formula	symmetry	system	functional	remark	result	experimental value
Pb5SnS5Te	P3m1	-1% biaxial strain in the (0001) plane	rev-vdW-DF2	-	density of states within about 0.4 eV of the Fermi level 0.071 states/eV per atom; energy relative to the unstrained cell 1.290 meV/atom; mean in-plane stress, positive in tension -0.671 GPa	-
La6InSe8	Fm-3m	-	DFT-HSE06	-	density of states within about 0.4 eV of the Fermi level 0.294 states/eV per atom; shear modulus (Hill average) 27.27 GPa; Young's modulus (Hill average) 71.22 GPa; elastic constant C11 145.9 GPa; elastic constant C12 18.76 GPa; elastic constant C44 14.19 GPa	-
HfZr2VN4	C2	NM calculation	HISS	-	density of states within about 0.4 eV of the Fermi level 0.221 states/eV per atom; energy relative to the ferromagnetic start 1704 meV per V atom	-
PtCo2Ni9	P4/mmm	at 4 GPa	AM05	-	density of states within about 0.4 eV of the Fermi level 1.413 states/eV per atom; spin polarisation near the Fermi level -64.82 %; largest spin moment on one atom 1.743 μB	-
LaCuSb	P63/mmc	on the lattice of LaAuSb	DFT-PBEsol	-	density of states within about 0.4 eV of the Fermi level 0.190 states/eV per atom	-
SbTeSe4	C2/c	+1.5% biaxial strain in the (001) plane	r²SCAN+D3(BJ)	-	density of states within about 0.4 eV of the Fermi level 0.366 states/eV per atom; energy relative to the unstrained cell 3.294 meV/atom; mean in-plane stress, positive in tension 1.280 GPa	-
Sc3Ni2Cu	P-3m1	-	vdW-DF3-opt1	-	density of states within about 0.4 eV of the Fermi level 0.730 states/eV per atom	-
Ti2Nb2RuAl7	Imm2	-	DFT-PBEsol	-	density of states within about 0.4 eV of the Fermi level 0.578 states/eV per atom	-
D024 TiPt3	-	(0001) plane strained biaxially by +2%	DFT-PBEsol	doubtful: the average over energy may be far from the value at the Fermi level itself, and can even change the other way	density of states within about 0.4 eV of the Fermi level 0.589 states/eV per atom	-
Ge3Bi2Te6	R3m	+1.5% strain applied along the [11-20] axis	rVV10	-	density of states within about 0.4 eV of the Fermi level 0.234 states/eV per atom; energy relative to the unstrained cell 0.927 meV/atom; uniaxial stress, positive in tension 0.629 GPa	-
uranium diantimonide	Pnma	-	DFT-r2SCAN	-	density of states within about 0.4 eV of the Fermi level 0.816 states/eV per atom; largest spin moment on one atom 2.415 μB	USb2 (P4/nmm): ordered moment 1.9 μB (single crystal, for U, elastic neutron scattering)
Fe3AlGe2	P6/mmm	ferromagnetic	DFT-r2SCAN	-	density of states within about 0.4 eV of the Fermi level 0.441 states/eV per atom; spin polarisation near the Fermi level -20.84 %; largest spin moment on one atom 2.189 μB	-
CuSn2O3	P4mm	+1.5% strain applied along the [110] axis	r²SCAN+D3(BJ)	-	density of states within about 0.4 eV of the Fermi level 0.253 states/eV per atom; energy relative to the unstrained cell 1.950 meV/atom; uniaxial stress, positive in tension 2.800 GPa	-
ordered Sn0.5625Si0.4375	P3m1	pressurized to 2 GPa	DFT-r2SCAN	-	density of states within about 0.4 eV of the Fermi level 0.143 states/eV per atom	-
lead dioxide	Pnma	-	r²SCAN+D3(BJ)	doubtful: the average over energy may be far from the value at the Fermi level itself, and can even change the other way	density of states within about 0.4 eV of the Fermi level 0.534 states/eV per atom	-
ordered Ti0.8Zr0.2Se2	P-3m1	strained +2.25% in shear between [1-100] and [11-20]	DFT (LDA)	-	density of states within about 0.4 eV of the Fermi level 0.395 states/eV per atom	-
Ta2Cr2AlC3	P63/mmc	(0001) plane strained biaxially by -1%	MGGAC	-	density of states within about 0.4 eV of the Fermi level 0.213 states/eV per atom; spin polarisation near the Fermi level -0.71 %; largest spin moment on one atom 1.852 μB	-
In5GaN3As3	P3m1	pressurized to 5 GPa	DFT-PBEsol	-	density of states within about 0.4 eV of the Fermi level 0.301 states/eV per atom	-
InGaAl4N2As4	C2/m	-	DFT-PBEsol	-	density of states within about 0.4 eV of the Fermi level 0.224 states/eV per atom	-
W2Ir3Ru3	P-3m1	on the lattice of Nb2Ir3Ru3	DFT (LDA)	-	density of states within about 0.4 eV of the Fermi level 0.601 states/eV per atom	-
WVO4	I41md	+1.5% uniaxial strain along [100]	DFT-PBEsol	-	density of states within about 0.4 eV of the Fermi level 0.408 states/eV per atom; energy relative to the unstrained cell 2.760 meV/atom; uniaxial stress, positive in tension 6.163 GPa	-
Hf4WSe5Te5	P3m1	-	r²SCAN+rVV10	doubtful: the average over energy may be far from the value at the Fermi level itself, and can even change the other way	density of states within about 0.4 eV of the Fermi level 0.281 states/eV per atom	-
ordered TiSe1.5Te0.5	P-6m2	-	r²SCAN+D3(BJ)	-	density of states within about 0.4 eV of the Fermi level 0.547 states/eV per atom	-
FeCo2B	Pnma	(010) plane strained biaxially by +1.2%	DFT-PBEsol	-	density of states within about 0.4 eV of the Fermi level 0.944 states/eV per atom; spin polarisation near the Fermi level -49.63 %; largest spin moment on one atom 2.326 μB; energy relative to the unstrained cell 2.267 meV/atom; mean in-plane stress, positive in tension 3.298 GPa	-
TiNbMoCu	Pmmm	biaxially strained by +1.5% in the (001) plane, cell otherwise fixed	DFT-PBEsol	-	density of states within about 0.4 eV of the Fermi level 0.885 states/eV per atom; energy relative to the unstrained cell 7.531 meV/atom; mean in-plane stress, positive in tension 5.420 GPa	-
NiGaSe2	Pmn21	-	DFT-PBEsol	-	density of states within about 0.4 eV of the Fermi level 0.588 states/eV per atom; energy relative to the I-42d order 19.64 meV/atom	-
Ti5MoFe6	Immm	+3.6% [100] uniaxial strain, lateral dimensions fixed	DFT-PBEsol	-	density of states within about 0.4 eV of the Fermi level 0.846 states/eV per atom; spin polarisation near the Fermi level 34.76 %; largest spin moment on one atom 0.625 μB; uniaxial stress, positive in tension 10.32 GPa	-
paramontroseite vanadium dioxide	-	+2% strain applied along the [001] axis	PBEsol+SOC	-	density of states within about 0.4 eV of the Fermi level 0.525 states/eV per atom; largest spin moment on one atom 1.022 μB; largest orbital moment on one atom, in size 0.025 μB	-
Si9C7	P3m1	pressurized to 4 GPa	GFN1-xTB (tight binding)	-	density of states within about 0.4 eV of the Fermi level 0.172 states/eV per atom	-
Pd5AuAgIn5	Cm	+1% biaxial strain in the (100) plane	DFT-r2SCAN	-	density of states within about 0.4 eV of the Fermi level 0.376 states/eV per atom; energy relative to the unstrained cell 2.320 meV/atom; mean in-plane stress, positive in tension 1.684 GPa	-
Ti5Ru6	Immm	biaxially strained by +2% in the (100) plane, cell otherwise fixed	v2-sregTM	-	density of states within about 0.4 eV of the Fermi level 0.724 states/eV per atom	-
Ru3CoCu6Al2	Cm	-	DFT-PBEsol	-	density of states within about 0.4 eV of the Fermi level 0.701 states/eV per atom; spin polarisation near the Fermi level -21.18 %; largest spin moment on one atom 1.581 μB	-